First-principles data

1. PbSnO3 in R32: DFT (LDA) calculated smallest direct gap 1.335 eV; vs experimental value: PbSnO3 (Fd-3m): band gap = 2.8 eV (powder, UV-vis diffuse reflectance)
2. Sc6InN7 in R-3m, rhombohedral: WC calculated smallest direct gap 1.091 eV
3. LaYCr2O6 in R3, at 5 GPa: hybrid DFT (HSE06) calculated smallest direct gap 4.522 eV, maximum atom-resolved spin moment 2.791 Bohr magnetons
4. 8H-silicon carbide in P63mc, hexagonal, uniaxial strain ε = -1.5% along [0001]: HSE06+D4 calculated smallest direct gap 3.854 eV; vs experimental value: unstrained SiC (cubic, F-43m): smallest direct gap = 6.0 eV (300 K)